Calculated properties

[RPBE] FeAl (Pm-3m), +2% uniaxial strain along [001], other dimensions held: theoretical band gap = 0.00 eV; vs lab value: unstrained FeAl (Pm-3m): band gap = 0 eV (metallic, no gap)
[DFT-PBE] Au3AgIn (P3m1), +2% biaxial strain in the (0001) plane, other dimensions held: theoretical band gap = 0.00 eV
[GW (G0W0 from PBE)] cubic BaSnO3 (Pm-3m), uniaxial strain ∥ [111]: +1%, transverse dimensions constant: theoretical band gap = 1.97 eV; vs lab value: unstrained BaSnO3 (perovskite, Pm-3m): band gap = 3.1 eV
[PBE+D3(BJ)] BaSb2O6 (P-31m): theoretical band gap = 3.00 eV
[PBE0@PBE] K2Hg3Ge2S8 (C2): theoretical band gap = 3.14 eV; vs lab value: band gap = 2.7 eV (monoclinic)
[DFT-PBE] GeSi3 (C2), -4.5% equibiaxial strain in (001), other strain components zero: theoretical band gap = 0.00 eV
[DFT (LDA)] NiPt (R-3m), +2% isotropic strain within the (0001) plane: theoretical band gap = 0.00 eV; vs lab value: unstrained Pt0.5Ni0.5 (alloy, disordered fcc, Fm-3m): band gap = 0 eV (a metal, no gap)
[MS2] Al2AsSb (P3m1): theoretical band gap = 0.91 eV
[DFT-PBE] Ti5Te4 (I4/m), at 8 GPa: theoretical band gap = 0.00 eV
[RPBE] InSbTe3, two-dimensional structure, with the lattice vectors of BiSbTe3: theoretical band gap = 0.00 eV
[DFT-PBE] half-Heusler LiZnN: theoretical band gap = 0.49 eV; vs lab value: band gap = 1.98 eV (photoacoustic spectroscopy)
[r2SCAN+rVV10] Sr3HfMn2O9 (P4mm), -2.25% biaxial strain in the (001) plane: theoretical band gap = 0.00 eV
[DFT-PBEsol] Mg3Cd4SeTe6 (Cm), +2% biaxial strain in the (001) plane, other dimensions held: theoretical band gap = 1.10 eV
[HSE06@PBE] NaLiTaNbO6 (R3), +3.6% uniaxial strain along [0001]: theoretical band gap = 6.22 eV
[vdW-DF-C09] Sr2ZrSnO6 (P4/m): theoretical band gap = 3.15 eV
[HSE06@PBE] In3GaO6 (R32), R32 order with 50% unlike pairs: theoretical band gap = 2.57 eV
[GW (G0W0 from PBE)] HgZnTe2 (P-4m2): theoretical band gap = 0.68 eV
[PBEsol0] TiO2-II (Pbcn): theoretical band gap = 4.84 eV; vs lab value: TiO2 (Pbcn): band gap = 3.18 eV (powder, nanostructure, valence-loss EELS and UV-VIS diffuse reflectance)
[LAK] BaCa2PbO (P4/mmm), -0.5% isotropic strain within the (100) plane: theoretical band gap = 0.00 eV
[HSE03] Ge2Sb2Te5 (P-1), ordering with P-1 symmetry, 61% of pairs unlike: theoretical band gap = 0.35 eV; vs lab value: Ge2Sb2Te5 (hexagonal): optical gap = 0.5 eV (indirect, r = 2, approximate, Tauc plot)
[DFT-PBEsol] CoPd (P3m1), uniaxial strain ∥ [1-100]: +1.5%, transverse dimensions constant: theoretical band gap = 0.00 eV; vs lab value: unstrained Pd0.5Co0.5 (alloy): band gap = 0 eV (metallic, no gap)
[HSE06@PBE] Ga5AlP6 (P3m1), +1% uniaxial strain along [1-100]: theoretical band gap = 2.04 eV
[HSE06@PBE] defect chalcopyrite CdGa2Se4: theoretical band gap = 2.26 eV; vs lab value: band gap = 2.43 eV (single crystal, photoelectric measurements)
[DFT-PBE] WTe2, two-dimensional structure: theoretical band gap = 1.08 eV